Calculated properties

compound	space group	expt.	functional	volume [Å³/atom]
tetragonal InPS₄	I4̄, no. 82	volume 23.87 Å³/atom (diffraction)	r2SCAN+D3	24.0